Computed values

DFT (LDA) predicts that Na2H2OS (space group Pm, #6) (+0.8% uniaxial deformation along [001]) has a lattice parameter a of 3.465 Å, a unit cell dimension b of 3.777 Å, a c lattice constant of 6.023 Å, a D_calc of 2.050 g cm⁻³, an avg. NN distance rNN of 1.545 Å and a shortest bond length from O to its first coordination sphere of 0.979 Å.
PET-MAD-S 1.6 (machine-learned potential) predicts that Ga2PSb (space group R3m, #160) has a heat of formation of -0.3 eV per atom.
DFT (LDA) gives a sheet of Ge2SSe (+2.4% biaxial strain in its plane) (remark: doubtful) an electron affinity χ of 3.7 eV.
GFN1-xTB (tight binding) predicts that zinc-blende boron arsenide (-0.8% (001) biaxial strain) has a V/N of 13 Å^3/atom. Measurements on unstrained BAs (F-43m) find a volume of 13.63 Å³/atom (diffraction).